First-principles data

Within HSE, Y6AlGaSe4 in C2/m (+0.5% biaxial strain in the (001) plane) is found to have a theoretical electronic band gap of 0.0 eV.
Within GGA-PBEsol, PtNi2Si4 in R-3m (at 6 GPa) is found to have a lowest optical phonon frequency at Γ (imaginary shown as negative) of 79.96 cm⁻¹.
Hg2Zn4S3Te3 in P3m1 was studied in PET-OMAD-S (machine-learned potential), where its shear modulus (VRH average) equals 18.28 GPa, its Hill-averaged Young's modulus equals 49.21 GPa, its elastic tensor component C11 equals 77.68 GPa, its elastic tensor component C12 equals 39.97 GPa, its elastic tensor component C13 equals 35.79 GPa and its elastic tensor component C33 equals 104.7 GPa.
SrAuSi in I-4m2 was studied in GGA-PBEsol, where its lowest optical phonon frequency at Γ (imaginary shown as negative) equals 64.18 cm⁻¹, its e-ph resistivity at 300 K (I ∥ ab) equals 82.98 micro-ohm cm, its phonon contribution to the c-axis resistivity at 300 K equals 71.55 micro-ohm cm, its dimensionless electron–phonon coupling λel-ph equals 0.598 and its electronic mean free path at T = 300 K equals 3.301 nm.
Within HSE, CuHg2BS4 in I-4 is found to have a V/N of 19 Å^3/atom.
ordered CaS0.25Se0.75 in Cmmm (-2.4% biaxial strain in the (001) plane) was studied in GGA-PBEsol, where its low-frequency dielectric constant equals 12.
Within r²SCAN+rVV10, Na2Ag2TiS4 in C222 (remark: doubtful: it includes the strain energy of another functional's geometry) is found to have a ΔHf of -1.0 eV per atom.
Within r²SCAN, RbK3N4F2 in Cm (at 15 GPa) is found to have a maximum first-shell bond length around rubidium of 2.896 Å and a dilatation ΔV/V of -25.93 %.
Within rMS-RPBEl, BeZnSeTe in Pmm2 is found to have a V/N of 23 Å^3/atom.
LaSn2 in Fd-3m was studied in optB88-vdW, where its ΔHf equals -0.4 eV per atom.
Within HSE, Pd2NiGe4 in R-3m is found to have a V/N of 16 Å^3/atom.
Within r²SCAN, K3ClBr2 in P-3m1 (at 1 GPa) is found to have a dilatation ΔV/V of -5.090 %.
Within r²SCAN, HfSe2 in Pbca is found to have a V/N of 23 Å^3/atom.
Within r²SCAN, Ba2AgO2Br in R-3m is found to have a ΔHf of -2.2 eV per atom.
HfPdAgAl in F-43m (at 10 GPa) was studied in SevenNet-0 (machine-learned potential), where its V/N equals 16 Å^3/atom.
Within GGA-PBEsol, TaNb2Mo3 in P2/m is found to have a V/N of 16 Å^3/atom.
SrMgSbH in P3m1 was studied in MACE-MPA-0 (machine-learned potential), where its lowest optical phonon frequency at Γ (imaginary shown as negative) equals 83.89 cm⁻¹.
Within RPA@r²SCAN, LiTiIrSn in F-43m is found to have a ΔHf of -0.7 eV per atom.
Cu2Ga2STe3 in C2 was studied in r²SCAN+D3(BJ)-ATM (remark: doubtful: it includes the strain energy of another functional's geometry), where its ΔHf equals -0.4 eV per atom.
Within HSE06+BSE, Rb2LiInF6 in Fm-3m is found to have an EB of the lowest-lying direct exciton of 2.373 eV, an optical gap (lowest bright exciton) of 5.802 eV and a n_BSE(589 nm) of 1.532.
Within r²SCAN, AuGeSb in P213 is found to have a V/N of 22 Å^3/atom.
KRhSe2 in R-3m was studied in GGA-PBEsol, where its directional harmonic mean hole mass ⟨1/mh*⟩⁻¹ equals 1.174 m₀, its shear modulus (VRH average) equals 30.56 GPa, its Hill-averaged Young's modulus equals 77.97 GPa, its elastic tensor component C11 equals 128.4 GPa and its elastic tensor component C12 equals 39.62 GPa.
Within r²SCAN+SOC, In5N4P in R3m is found to have a theoretical electronic band gap of 0.0 eV.
Zn2CdHgS3Se in Pm was studied in Stillinger-Weber (force field), where its V/N equals 23 Å^3/atom.
Within r²SCAN+D4, CaMgZn2Al in I-4m2 is found to have a theoretical electronic band gap of 0.0 eV.
Ca3GaO in Pm-3m was studied in SevenNet-l3i5 (machine-learned potential), where its V/N equals 22 Å^3/atom.
BeSiB in F-43m was studied in AM05, where its ΔHf equals 0.3 eV per atom.
Within GGA-PBEsol, Ba2SrNAs in P4/mmm is found to have a ΔHf of -0.8 eV per atom.
Within LDA, ZrPdSn in P6_3/mmc is found to have a V/N of 18 Å^3/atom. In the lab, ZrPdSn (F-43m) shows a volume of 21.05 Å³/atom (diffraction).
Within GGA-PBEsol, antiperovskite La3InO (+0.75% uniaxial strain along [110]) is found to have a lowest optical phonon frequency at Γ (imaginary shown as negative) of 85.40 cm⁻¹.
Within LAK, HfZrRu2Sb2 in P-4m2 is found to have a V/N of 22 Å^3/atom.
GaAlN2 in R3m (+1.2% biaxial strain in the (0001) plane) was studied in CHGNet 0.3.0 (machine-learned potential), where its V/N equals 11 Å^3/atom.